Calculated properties

PbZnOTe in P63mc
functional: TM
remark: doubtful: the cell isn't fully relaxed
me*: 0.34 m_0

Ti₃Ta₃C₄ in No. 156
functional: DFT-LDA
DOS within ~0.2 eV of EF: 0.644 states/eV per atom

LiS₈ in No. 8, under an applied pressure of 1.5 GPa
functional: r²SCAN
maximum distance from S to its first-shell neighbors: 1.900 Å
volume strain εV: -6.329 %

Sr₂Ga₂Se₅ in No. 46, at the lattice parameters of Sr₂In₂Se₅
functional: HSE
calculated electronic band gap: 0.60 eV

CaSc₂O₄ (calcium scandium oxide) in No. 62, under an applied pressure of 20 GPa
functional: rigid-ion Morse (force field)
mean atomic volume: 10.8 A^3/atom
measured: CaSc2O4 (Pnma) at ambient pressure: volume = 11.80 Å³/atom (diffraction)

Fe₅Al₃ in No. 65, +1.5% strain along [001], no Poisson relaxation
functional: BEEF-vdW
remark: doubtful
total energy per atom referenced to zero strain: 2.781 meV per atom
σ (uniaxial, tension positive): -0.068 GPa

RuSn₈ in No. 189
functional: r²SCAN+rVV10
enthalpy of formation: 0.04 eV atom⁻¹

Ta₃V₄ in No. 139
functional: r²SCAN
remark: without LO-TO splitting
top zone-centre optical mode: 241 cm-1

ZnTe (zinc telluride) in No. 194, under an applied pressure of 6 GPa
functional: GGA-PBEsol
volume strain εV: -10.67 %

AgSnSb in P3m1, +1% biaxial strain in the (0001) plane, other dimensions held
functional: HSE12s
calculated electronic band gap: 0.00 eV

cabriite (Pd₂CuSn)
functional: r²SCAN
DOS within ~0.4 eV of EF: 0.446 states/eV per atom
ΔE relative to Pmma: 3.10 meV per atom

BaZnSb2 in P4/nmm, +1.6% biaxial strain in the (001) plane
functional: r²SCAN
total energy per atom referenced to zero strain: 4.148 meV per atom
average of the two in-plane principal stresses (tension taken as positive): 1.352 GPa

AuGa in P21/m
functional: DFT-LDA
calculated electronic band gap: 0.00 eV
measured: AuGa (B31): band gap = 0 eV (a metal, no gap)

cubic perovskite sodium metaniobate, under an applied pressure of 8 GPa
functional: r²SCAN+D3(BJ)
remark: doubtful
hole effective mass mh* harmonically averaged over directions: 1.536 m_0

BaSrNiSbO₆ in No. 216
functional: LAK
calculated electronic band gap: 0.00 eV

Lu₂Zr₂S₇ in No. 227
functional: r²SCAN
me*: 0.36 m_0

ramsdellite-type titanium(IV) oxide
functional: GGA-PBEsol
mean atomic volume: 11.3 A^3/atom
measured: volume = 11.43 Å³/atom (diffraction)

SnWO₅ in No. 5, +1% axial strain in the [010] direction
functional: optPBE-vdW
calculated electronic band gap: 2.36 eV

NiCuZn₂Se₄ in No. 121
functional: GGA-PBEsol
mean atomic volume: 20.6 A^3/atom

AgAu₂CoIn₂ in No. 156
functional: GGA-PBEsol
mean atomic volume: 16.9 A^3/atom

rhombohedral double perovskite Ba₂BiTaO₆, +3.6% [11̄00]/[0001] shear strain
functional: HSE
remark: doubtful
hole effective mass mh* harmonically averaged over directions: 0.398 m_0

C₆H₁₀Te₆ in No. 5, under an applied pressure of 6 GPa
functional: r²SCAN+D3(BJ)
DOS within ~0.4 eV of EF: 0.150 states/eV per atom

SrCuSF in No. 129, -1.2% axial strain in the [001] direction
functional: M08-SO
calculated min. direct gap: 5.402 eV
median ħω of optical transitions: 10.58 eV
measured: unstrained SrCuSF (P4/nmm): band gap = 3.1 eV

TbCuC₂ in No. 38
functional: SevenNet-0 (machine-learned potential)
B0: 120 GPa

AgBC₄N₄ (silver tetracyanoborate) in No. 215, under an applied pressure of 1.5 GPa
functional: GGA-PBEsol
remark: doubtful
hole effective mass mh* harmonically averaged over directions: 3.569 m_0

La₅Pb₄ in No. 12
functional: r²SCAN
calculated electronic band gap: 0.00 eV

ScNiCoGe in No. 216, under an applied pressure of 15 GPa
functional: r²SCAN
DOS within ~0.2 eV of EF: 0.826 states/eV per atom
avg. Fermi velocity vF: 2.949 10⁵ m/s

SbSeBr (antimony selenide bromide) in No. 156
functional: PET-OMat-S+D3(BJ) (machine-learned potential)
enthalpy of formation: -0.55 eV atom⁻¹

MnCr₄Al in No. 216
functional: GGA-PBEsol
remark: without LO-TO splitting
top zone-centre optical mode: 405 cm-1

FeCoPtNi in No. 47, -1% equibiaxial strain in (001)
functional: r²SCAN
remark: doubtful
avg. Fermi velocity vF: 4.836 10⁵ m/s

α2-trititanium aluminide, +1.8% [11̄00]/[0001] shear strain
functional: r²SCAN
average nearest-neighbor distance ⟨dNN⟩: 2.806 Å
shortest bond length from Ti to its first coordination sphere: 2.804 Å
maximum distance from Ti to its first-shell neighbors: 2.943 Å

MgSc₂SiSe₆ in No. 148
functional: GGA-PBEsol
mean atomic volume: 22.1 A^3/atom